| compound | space group | experiment | theory | mean atomic volume [Å3/atom] |
|---|---|---|---|---|
| NbCu<sub>2</sub>NaS<sub>4</sub> | Ama2 | volume 23.76 Å³/atom (293 K, diffraction) | r2SCAN+rVV10 | 22 |
| ZnIn4P4S | R3m | - | r2SCAN+rVV10 | 24 |
| perovskite CrCaO<sub>3</sub> | - | - | r2SCAN+U | 10 |
| sulvanite VCu<sub>3</sub>S<sub>4</sub> | - | volume 19.59 Å³/atom (diffraction) | r2SCAN | 19 |
| lutetium manganite | Pnma | LuMnO3 (P63cm): volume 11.96 Å³/atom (293 K, diffraction) | r2SCAN+U | 11 |
| Mn3Rh4Sb | R-3m | - | r2SCAN+rVV10 | 15 |
| Li5Hf2B2 | P-6m2 | - | PBE | 18 |
| AuRbSe | Pmma | AuRbSe (Cmcm): volume 31.76 Å³/atom (diffraction) | r2SCAN+rVV10 | 31 |
| InIBr | C2/c | - | r2SCAN+rVV10 | 38 |
| TlSbTe2 | R-3m | - | r2SCAN+rVV10 | 34 |
| CsCuH2 | I4/mcm | - | r2SCAN | 22 |
| Mn3Co4SiC | Pmmm | - | r2SCAN | 11 |
| Ni<sub>4</sub>FeTh | F-43m | - | r2SCAN | 14 |
| IrTeI | P2<sub>1</sub>/c | - | r2SCAN+rVV10 | 27 |
| Ti2NbRu | P4/nmm | - | PBEsol | 15 |
| VSnCl<sub>4</sub> | I2<sub>1</sub>2<sub>1</sub>2<sub>1</sub> | - | PBE+U | 31 |